When tetragonal rutile tin(IV) oxide is calculated with SevenNet-l3i5 (machine-learned potential), the atomic volume is 12.6 Å3/atom. When SnO2 (P42/mnm) is measured, the volume is 11.97 Å³/atom (diffraction).

When PtCdInZn (P4mm) is calculated with PBE (remark: doubtful: it includes the strain energy of another functional's geometry), the enthalpy of mixing ΔH_mix from the P4/mmm end members PtCd2Zn and PtIn2Zn is -50.17 meV atom⁻¹.

We ran PBE on Ge2ScSb3Se4Te4 (C222) (remark: doubtful: the cell and its end members may not have kept one structure) and found that its enthalpy of mixing ΔH_mix from the I-4m2 end members GeSc2Se2Te2 and GeSb2Se2Te2 is 16.90 meV atom⁻¹.

When the (0001) surface of α-quartz GeO2 (P3221) (5.7 Å film) is calculated with PBEsol, the average nearest-neighbor distance ⟨dNN⟩ is 1.699 Å, the film thickness measured between the outermost atomic centers is 4.831 Å and the shortest interatomic distance d_min is 1.630 Å.

When N-site C (1-fold site) in GaAlNAs (P3m1) (12.5% C-doped) is calculated with LDA, the electronic DOS in a window of about ±0.4 eV centered on the Fermi energy is 0.103 states/eV per atom.

When Li3PSe2S2 (Fmm2) is calculated with HSE06 (remark: doubtful: it includes the strain energy of another functional's geometry), the enthalpy of mixing ΔH_mix from the I-42m end members Li3PS4 and Li3PSe4 is 5.662 meV atom⁻¹.

We ran PBEsol on C11b moly disilicide and found that its atomic volume is 13.3 Å3/atom. In experiments on MoSi2 (I4/mmm), the volume is 13.42 Å³/atom (diffraction).

We ran PBEsol on a neutral Te interstitial in Pb3CdTe4 (R-3m) (32-atom cell, from the pure elements) (remark: doubtful) and found that its formation energy E_f is 2.17 eV.